Calculated properties

[PET-OMat-S (machine-learned potential)] InN (P6_3/mmc, #194): atomic volume = 13.5 A^3/atom; vs expt.: InN (P63mc): volume = 15.39 Å³/atom (diffraction)